First-principles data

compound  space group  measured  method  remark  result
InAl2As3  I-4m2  -  r2SCAN+rVV10  -  total magnetic moment per atom 0.00 Bohr magnetons per atom
Rb₄AsBr₃  P2₁, #4  -  DFT-HSE06  -  calculated band gap Eg 1.47 eV
In₂Se₇  P2₁/c, #14  -  r2SCAN+D4  -  area-normalized exfoliation energy 15.0 meV/Å²
Zn₂Mo₃O₈  P6₃mc, #186  -  r2SCAN for the defects, against the other code's G0W0 band edges  -  Fermi-level limit for hole doping measured upward from the one-shot GW valence band top 0.82 eV; n-type Fermi-level limit below the G₀W₀ conduction band edge -0.29 eV
BeRh₂O₄(211)  Pnma, #62  -  DFT-r2SCAN  may be polar  surface formation energy 2.10 J/m2
Mg3Zn15Ge2F40  P1  -  DFT-HSE06  -  density 4.51 g/cc
(NH₄)₈(ClO₄)(IO₄)₇  C2, #5  -  HSE06+D3  -  calculated band gap including spin-orbit coupling 4.10 eV; density 2.98 g/cc; decomposition energy ΔEd (compound minus competing phases) 352 meV/atom
SnSe₂ (stannic selenide)  Pna2₁, #33  SnSe2 (P-3m1): cohesive energy = 3.03 eV per atom (heats of formation); SnSe2 (trigonal, P-3m1): density = 6.01 g/cm³  DFT-r2SCAN  -  density 4.75 g/cc; decomposition energy ΔEd (compound minus competing phases) 57 meV/atom; cohesive energy Ec 3.14 eV atom⁻¹
CaSnAs2  R-3m  -  r2SCAN+rVV10  -  modulus of rigidity (G) 36 GPa; elastic modulus 91 GPa
InAlP₂  Pmc2₁, #26  -  DFT-HSE06  -  hole Fermi surface complexity factor (HSE06) 1.3; mh* in the lightest direction (HSE06) 0.28 mₑ; HSE06 hole effective mass along the heaviest direction 1.17 mₑ; HSE06 minimum direct VB1–VB2 splitting near the VBM 0.07 eV; assured p-type complexity factor at the HSE06 level 1.3; assured valence-band density of states effective mass at the HSE06 level 0.67 mₑ
GaCrO3  R3c  -  DFT-HSE06  -  calculated band gap Eg 4.44 eV
Cd2In2Se5  R3m  -  r2SCAN+rVV10  -  bulk modulus B0 44 GPa
HfTiO4  P21212  HfTiO4 (columbite-type (alpha-PbO2), disordered cations, Pbcn): bulk modulus = 147 GPa (ceramic, 300 K, high-pressure x-ray diffraction)  DFT-r2SCAN  -  bulk modulus B0 219 GPa
Rb3Zn4GaF12  I4mm  -  r2SCAN+rVV10  -  formation energy -2.69 eV atom⁻¹
CuTe (cupric telluride)  P3̄m1, #164  -  DFT-r2SCAN  -  modulus of rigidity (G) 9 GPa; elastic modulus 24 GPa
SrCa₂N₂(201̄)  C2/m, #12  -  DFT-r2SCAN  -  ionisation energy 2.18 eV
Ta₇O₁₇  Pmmm, #47  -  r2SCAN+rVV10  -  density 5.79 g/cc; decomposition energy ΔEd (compound minus competing phases) 160 meV/atom; cohesive energy Ec 7.40 eV atom⁻¹; electronic density of states at the Fermi level N(EF) 0.08 per eV per atom
Ta2NbB6  P6/mmm  -  DFT-r2SCAN  -  formation energy -0.71 eV atom⁻¹
Ti₂AuB  Cmcm, #63  -  DFT-r2SCAN  -  modulus of rigidity (G) 108 GPa; elastic modulus 271 GPa
WPt8Cu  I4/mmm  -  DFT-r2SCAN  -  bulk modulus B0 264 GPa
Cr₂NbO₃  P4/mmm, #123  -  DFT-r2SCAN  -  site magnetic moment (max.) 2.23 Bohr magnetons; magnetization 0.00 T; modulus of the electron spin polarization P(EF) 0.00 %; min(E_non-FM) − EFM -153 meV per magnetic atom
LiMg3Ti7SiO16  P1  -  r2SCAN+U  -  calculated band gap Eg 1.16 eV
MoSi₇Se₈S₇F(110)  P1, #1  -  r2SCAN+rVV10  perhaps lowered by a distortion  surface formation energy 0.46 J/m2
NaInSe₂  R3̄m, #166  -  DFT-HSE06  -  calculated band gap Eg 1.84 eV
Sc6HfNb5O24  P-1  -  DFT-r2SCAN  -  formation energy -3.34 eV atom⁻¹
ScRh₃Ga₂  P3̄m1, #164  -  DFT-r2SCAN  -  modulus of rigidity (G) 80 GPa; elastic modulus 210 GPa
In₃AlAs₄  I4̄2m, #121  -  DFT-HSE06  -  formation energy -0.41 eV atom⁻¹
ScPdSn  F-43m  -  DFT-r2SCAN  -  formation energy -0.87 eV atom⁻¹
TaNbMo₂B₄  Pm, #6  -  RPBE  -  DFT-RPBE adsorption energy E_ads of N -1.36 eV
RhMo₂O₆  P4₂/mnm, #136  -  DFT-r2SCAN  -  volume 10.9 Å^3/atom
NbVC₂  R3̄m, #166  -  DFT-r2SCAN  -  density 6.89 g/cc; decomposition energy ΔEd (compound minus competing phases) 85 meV/atom; cohesive energy Ec 7.11 eV atom⁻¹; electronic density of states at the Fermi level N(EF) 0.40 per eV per atom
La₂W₂O₉  Pbcn, #60  La2W2O9 (P-1): volume = 13.37 Å³/atom (293 K, diffraction)  DFT-r2SCAN  -  volume 14.1 Å^3/atom